First-principles data

We ran r²SCAN on Hf₄CoSi [I422] (constrained to the Ta₄CoSi lattice) and found that its bulk resistivity × MFP, c direction is 9.787 10⁻¹⁶ Ω m².
We ran optPBE-vdW on WAlS4 [Cmmm] (+3.6% shear strain between [100] and [001]) and found that its lowest zone-center optical phonon frequency (negative if imaginary) is -142.5 cm⁻¹.
We ran EAM (force field) on Co₂PdPt₅ [I4/mmm] and found that its Debye temperature Θ_D from the average sound velocity is 293.5 K.
We ran optB88-vdW on IrO₂ [P4₂/mnm] and found that its volume per atom is 11.0 A^3/atom. When it is measured, the volume is 10.68 Å³/atom (diffraction).
When MgHgZn2Se4 [P-4m2] (-4.5% biaxial strain in the (001) plane) is calculated with PET-OMat-S (machine-learned potential), the lowest zone-center optical phonon frequency (negative if imaginary) is 26.08 cm⁻¹.
We ran GGA-PBEsol on AgInSe₂ [P3m1] and found that its density ρ is 5.735 g/cm3, its average nearest-neighbor distance is 2.578 Å, its a is 4.287 Å, its c-axis lattice parameter is 6.924 Å and its minimum Ag–neighbor distance d_min is 2.542 Å. In experiments on AgInSe2 (chalcopyrite, I-42d), the density is 5.81 g/cm³ (X-ray).
We ran DFT-LDA on LiZnP [P4/nmm] and found that its electron band mass is 0.43 m_0.
When RbIF [I4/mmm] (constrained to the CsIF lattice) is calculated with PET-MAD-S 1.6 (machine-learned potential), the lowest zone-center optical phonon frequency (negative if imaginary) is 24.88 cm⁻¹.
We ran r2SCAN+rVV10 on Y₂AlInO₆ [Cm] (biaxial ε_∥ = -2%, (100) plane) and found that its computed band gap is 3.45 eV.
When Sr2RhZn [R3m] is calculated with HSE (remark: doubtful), the mean carrier speed at the Fermi energy is 5.258 10⁵ m/s.
We ran MACE-MPA-0+D3(BJ) (machine-learned potential) on SrLa2TiO6 [C2/m] and found that its lowest zone-center optical phonon frequency (negative if imaginary) is -63.06 cm⁻¹.
When ScGaCO [R3̄m] is calculated with GGA-PBEsol, the low-frequency dielectric constant is 23.9.
When K₂TeCl₄I₂ [I4/m] is calculated with r²SCAN, the formation enthalpy is -1.30 eV/atom.
When CsRb₄AgO₂Te [P4/mmm] is calculated with GAM, the formation enthalpy is -0.81 eV/atom.
We ran PET-OMat-S (machine-learned potential) on half-Heusler TiPdGe (biaxial ε_∥ = -1.5%, (110) plane) and found that its volume per atom is 17.3 A^3/atom. When unstrained TiPdGe (P-62m) is measured, the volume is 15.52 Å³/atom (293 K, diffraction).
We ran r²SCAN on CdZn2Te3 [Cc] and found that its volume per atom is 30.6 A^3/atom.